Computed values

cubic Co1 Mn1 Rh1 Si1 (No. 216) by DFT-r2SCAN -> enthalpy of formation -0.61 eV per atom
orthorhombic Al4 Ba1 Se4 Sr1 Te4 (No. 21) by DFT-r2SCAN -> enthalpy of formation -1.25 eV per atom
orthorhombic Ga6 La3 Sc1 Ti5 (No. 22) by DFT-PBEsol -> enthalpy of formation -0.39 eV per atom
orthorhombic Cd2 La1 Pt1 (No. 63) by r2SCAN+SOC -> enthalpy of formation -0.74 eV per atom
Hf3TiP4 (P2/c) by DFT-PBEsol -> enthalpy of formation -1.26 eV per atom
orthorhombic Ag3 Co2 Ni3 (No. 38) by SCAN+rVV10 (remark: doubtful: it includes the strain energy of another functional's geometry) -> enthalpy of formation 0.23 eV per atom
trigonal As1 Ga3 In1 Sb3 (No. 156) by DFT-r2SCAN -> enthalpy of formation -0.22 eV per atom
cubic As1 Co1 Pd1 (No. 216) by DFT-PBEsol -> enthalpy of formation -0.16 eV per atom
monoclinic Na2 Sb1 Sc1 Se4 (No. 10) by DFT (LDA) (remark: doubtful: it includes the strain energy of another functional's geometry) -> enthalpy of formation -1.12 eV per atom
Ti5CrN6 (C2/m) by vdW-DF2 (remark: not the ground state; doubtful: it includes the strain energy of another functional's geometry) -> enthalpy of formation -1.41 eV per atom
Cd2ZnSe2Te (I-4m2) by DFT-PBEsol -> enthalpy of formation -0.50 eV per atom
monoclinic Al1 I6 Sb1 (No. 12) by rev-vdW-DF2 -> enthalpy of formation -0.81 eV per atom
orthorhombic Hg2 K1 P1 Se4 (No. 23) by rSCAN (remark: doubtful: it includes the strain energy of another functional's geometry) -> enthalpy of formation -0.43 eV per atom
tetragonal Au2 F12 Mg1 (No. 115) by SG4 (remark: doubtful: it includes the strain energy of another functional's geometry) -> enthalpy of formation -1.26 eV per atom
trigonal B2 Ca1 F8 (No. 164) by DFT (LDA) (remark: doubtful: it includes the strain energy of another functional's geometry) -> enthalpy of formation -3.40 eV per atom
rhombohedral As1 Cd4 P2 Rb1 (No. 166) by DFT-PBEsol -> enthalpy of formation -0.20 eV per atom
orthorhombic Br1 Cl3 Fr3 K1 (No. 38) by DFT-PBEsol -> enthalpy of formation -1.88 eV per atom
ZnMoN2 (P-3m1) by DFT-r2SCAN -> enthalpy of formation -0.10 eV per atom
trigonal S10 Sn3 Ta2 (No. 164) by r2SCAN+D3(BJ) -> enthalpy of formation -0.81 eV per atom
tetragonal Hf4 Ni3 Zn1 (No. 123) by r2SCAN+rVV10 -> enthalpy of formation -0.34 eV per atom
cubic TiS2 by MS-PBEl -> enthalpy of formation -1.29 eV per atom [measured: TiS2 (P-3m1): formation enthalpy = -407 kJ/mol (powder, thermochemical tables of Kubaschewski et al.)]
monoclinic Al2 C2 Ta1 (No. 15) by DFT-r2SCAN -> enthalpy of formation -0.04 eV per atom
orthorhombic Al6 Pt1 Ru5 (No. 65) by MS0 (remark: doubtful: it includes the strain energy of another functional's geometry) -> enthalpy of formation -0.89 eV per atom
monoclinic Ca1 O5 Sr1 Te1 (No. 8) by WC (remark: doubtful: it includes the strain energy of another functional's geometry) -> enthalpy of formation -2.16 eV per atom
tetragonal Ni1 Sb2 U1 (No. 129) by BEEF-vdW (remark: not the ground state) -> enthalpy of formation -0.41 eV per atom
monoclinic Be1 Hg1 Mg1 Se3 (No. 8) by DFT-r2SCAN -> enthalpy of formation -0.84 eV per atom
monoclinic Al5 Cr1 Ti6 (No. 10) by r2SCAN-L (remark: doubtful: it includes the strain energy of another functional's geometry) -> enthalpy of formation -0.34 eV per atom
tetragonal As1 Ga2 In3 P4 (No. 119) by DFT-r2SCAN -> enthalpy of formation -0.40 eV per atom
LaRu2In2B (P4/mmm) by DFT-PBEsol -> enthalpy of formation -0.37 eV per atom
rhombohedral Ag2 Ga1 La4 Ni1 (No. 166) by SevenNet-l3i5 (machine-learned potential) -> enthalpy of formation -0.33 eV per atom
orthorhombic Au3 Mn2 Pd3 (No. 47) by DFT-r2SCAN -> enthalpy of formation -0.41 eV per atom
tetragonal Ag3 Ni12 Pd1 (No. 123) by DFT-HSE06 (remark: doubtful: it includes the strain energy of another functional's geometry) -> enthalpy of formation 0.13 eV per atom